[DFT (PBEsol)] GeBiSbTe4 [I-4m2]: volume = 31.3 Å³ per atom
[PET-OMat-S (machine-learned potential)] rhombohedral Na4 Pd1 Pt1 [R3̄m]: volume = 27.0 Å³ per atom
[GFN1-xTB (tight binding)] W2Ti2S7Se [Cm]: volume = 17.0 Å³ per atom
[PBE0] Ga1 N1: calculated VBM–CBM gap = 3.78 eV [lab value: band gap = 3.44 eV (direct)]
[DFT (PBEsol)] orthorhombic Ga1 Ni3 Sb1 Zn3 [Amm2], -1.2% biaxial strain in the (001) plane: volume = 13.4 Å³ per atom
[PET-OMat-S (machine-learned potential)] orthorhombic Ag5 In1 [Pmm2]: formation energy per atom = -0.01 eV atom⁻¹
[PBE+D3(BJ)] orthorhombic S8 Ta3 W1 [Imm2]: near-Fermi-level density of states (DOS, window half-width ≈ 0.4 eV) = 0.504 states/eV per atom
[DFT-LDA] tetragonal K1 La1 O6 Zr2 [P4/mmm]: volume = 13.6 Å³ per atom
[DFT-LDA] orthorhombic O9 Pb3 Ti1 Zr2 [Cmmm], at 3 GPa: volume = 13.0 Å³ per atom
[DFT (PBEsol)] cubic Al2 Ni1 O4 [Fd3̄m], +0.75% uniaxial strain along [110]: density = 4.457 g cm⁻³, average nearest-neighbor distance = 1.915 Å, shortest O–neighbor distance in the first coordination shell = 1.910 Å, maximum first-shell O–neighbour separation r_max = 1.942 Å, average lateral strain = -0.290 % [lab value: unstrained Al2 Ni1 O4 (cubic, Fd-3m): density = 4.45 g/cm³ (theoretical density)]
[MACE-MPA-0+D3(BJ) (machine-learned potential)] KScZr2O6 [P4/mmm]: volume = 13.8 Å³ per atom
[BLYP] VCo2Al [Fm-3m]: magnetic moment = 0.50 μ_B/atom [lab value: saturation moment per atom = 0.4875 μB]
[PET-OMat-S (machine-learned potential)] hexagonal Ga2 In1 Mn9 [P6̄2m], +2% biaxial strain in the (0001) plane, other dimensions held: strain energy per atom = 3.463 meV atom⁻¹, mean biaxial stress (tension positive) = 1.626 GPa
[LAK] BaPbNb2O6 [P4/mmm], P4/mmm order with 33% unlike pairs (remark: doubtful: it includes the strain energy of another functional's geometry): relative energy vs. Fm3̄m ordering = 1.544 meV atom⁻¹
[PET-OMat-S (machine-learned potential)] orthorhombic Mn2 Pd1 Pt1 [Pmmm], +3.6% uniaxial strain along [100], other dimensions held (remark: doubtful: it relaxed to a cell whose proportions differ from the given one's by over 8%): strain energy per atom = 10.26 meV atom⁻¹, σ_uniaxial (tensile > 0) = 5.761 GPa
[PBE+D4] monoclinic Bi1 Se1 [P2₁/c]: near-Fermi-level density of states (DOS, window half-width ≈ 0.2 eV) = 0.335 states/eV per atom
[DFT (r2SCAN)] cubic perovskite BaRuO₃ [Pm3̄m]: c44 = 93.83 GPa, largest on-site spin moment = 1.299 Bohr magnetons, VRH Poisson's ratio = 0.252, longitudinal wave velocity of the polycrystalline aggregate = 6.493 km s⁻¹, polycrystalline transverse sound velocity = 3.737 km s⁻¹, elastic Debye temperature θ_D = 525.4 K
[PET-OMat-S+D3(BJ) (machine-learned potential)] orthorhombic Mg1 Mn1 Te2 [Pmn2₁] (remark: not the ground state): lowest zone-centre optic mode frequency (negative when imaginary) = 29.18 1/cm
[MACE-MPA-0 (machine-learned potential)] monoclinic Cr2 Cu1 S2 Te2 [Cm], -0.75% biaxial strain in the (100) plane: strain energy per atom = 0.719 meV atom⁻¹, mean biaxial stress (tension positive) = -0.742 GPa
[hybrid DFT (HSE06)] S2 W1, nanosheet, +2% biaxial strain in its plane: E_vac − E_VBM = 6.22 eV
[DFT (PBEsol)] orthorhombic Co1 Ge2 [Cmce]: formation energy per atom = -0.25 eV atom⁻¹
[MACE-MPA-0 (machine-learned potential)] rhombohedral In3 O6 Sc1 [R3̄], R-3 order with 50% unlike pairs: polycrystalline transverse sound velocity = 3.230 km s⁻¹, elastic Debye temperature θ_D = 458.5 K
[vdW-DF-cx] monoclinic P3 Re1 Ta1 W1 [Cm]: volume = 14.7 Å³ per atom
[PET-OMat-S (machine-learned potential)] wurtzite ZnSe [P63mc] (remark: without LO-TO splitting): maximum zone-center phonon frequency (no LO-TO splitting) = 202 1/cm [lab value: ZnSe (zinc blende, F-43m): highest zone-centre phonon = 205 cm⁻¹ (powder, 300 K, Raman scattering)]